First-principles data

O6Pb2SnTi [P4mm]; MACE-MPA-0 (machine-learned potential) (remark: without LO-TO splitting); highest phonon wavenumber at q = 0 (without LO–TO splitting): 740 1/cm
InGaPAs [R3m]; r2SCAN; average volume per atom: 24 Å³/atom
LaTaO4 [P2/c]; r2SCAN; ρ: 7.691 g/cm^3; ⟨dNN⟩: 2.007 Å; unit-cell edge length a: 5.321 Å; length of lattice vector b: 5.718 Å; c: 5.484 Å; angle between the a and c axes of the conventional cell: 96.62 deg
Ge2SbScTe5 [P3m1], biaxial ε∥ = -1.5%, (0001) plane; rev-vdW-DF2; directionally averaged hole effective mass (harmonic mean): 0.135 m₀; ΔE vs. the undeformed cell: 3.565 meV atom⁻¹; average in-plane normal stress (+ tensile, − compressive): -1.302 GPa
cubic perovskite PbSnO3 [Pm-3m]; PBEsol; formation enthalpy: -1.4 eV/atom
CoFe6Ni2Pt [P4mm]; rSCAN (remark: doubtful: it includes the strain energy of another functional's geometry); formation enthalpy: -0.1 eV/atom
A15 GaV3; PBE; net spin moment: 0.1 μB/atom
BiLiO3 [R-3c]; PBE0@PBE; computed energy gap: 2.2 eV [measured: BiLiO3 (Pccn): optical gap 1.8 eV (diffuse reflectance)]
Ba2AuGaCl8 [P4mm]; PBE+D3(BJ); average volume per atom: 27 Å³/atom
NbScTe4 [P-6m2]; LDA; average volume per atom: 26 Å³/atom
I2NbSe, free-standing 2D crystal, biaxial in-plane strain ε = +2.4%; PBEsol; CBM depth below vacuum: 4.4 eV
In2O3 [C2/c]; PBE; computed minimum direct band gap: 1.341 eV [measured: In2O3 (bixbyite, Ia-3): band gap 2.9 eV]
Ba2NiS6W [Fm-3m]; r2SCAN (remark: doubtful: it includes the strain energy of another functional's geometry); formation enthalpy: -1.1 eV/atom
fluorite-type O2Si; HSE06@PBE; computed minimum direct band gap: 3.645 eV [measured: O2Si (P42/mnm): optical gap 8.75 eV (single crystal, 290 K, optical absorption threshold)]
rhombohedral Ba2BiO6Ta, biaxial ε∥ = -2%, (0001) plane; revTPSS; computed minimum direct band gap: 2.533 eV [measured: Ba2BiO6Ta (R-3): band gap 3.2 eV (film, 40 nm, optical absorption)]
rhombohedral BiFeO3 [R3c], at 3 GPa; PBE; max. atomic spin moment ms: 3.673 Bohr magnetons [measured: BiFeO3 (perovskite, R3c) at ambient pressure: ordered moment 3.7 μB (for Fe, neutron diffraction)]
CaCu5-type Cu5Y [P6/mmm], -1.5% biaxial (0001) strain at constant perpendicular cell length; r2SCAN (remark: doubtful: the average over energy may be far from the value at the Fermi level itself, and can even change the other way); electronic DOS in a window of about ±0.2 eV centered on the Fermi energy: 0.506 states/eV per atom
CsI3Mn [P6_3/mmc]; PBE; max. atomic spin moment ms: 4.225 Bohr magnetons [measured: ordered moment 3.7 μB (powder, for Mn, neutron diffraction)]
γ-Ni; PBE; bulk modulus: 197 GPa [measured: bulk modulus 183 GPa (fcc, polycrystal)]
NbS2Se2Sn [P2/m]; PBE+D3(BJ); unit-cell edge length a: 5.781 Å; length of lattice vector b: 3.581 Å; c: 6.535 Å; ρ: 5.324 g/cm^3; ⟨dNN⟩: 2.535 Å; angle between the a and c axes of the conventional cell: 90.31 deg
In2GaAlP4 [P-4m2], +0.5% biaxial strain in the (001) plane; r2SCAN; average volume per atom: 23 Å³/atom
NbO5Ta [Cmcm]; HSE03; computed minimum direct band gap: 2.347 eV
CoIrNi2Si8 [R-3m]; PBEsol; electronic DOS in a window of about ±0.4 eV centered on the Fermi energy: 0.208 states/eV per atom
Co3Ge2SiTi3 [P-6], +4.5% shear, axes [11-20] and [1-100]; PBEsol; ⟨dNN⟩: 2.391 Å; shortest Co nearest-neighbour distance: 2.265 Å; longest Co–X distance (X = first-shell neighbor): 2.748 Å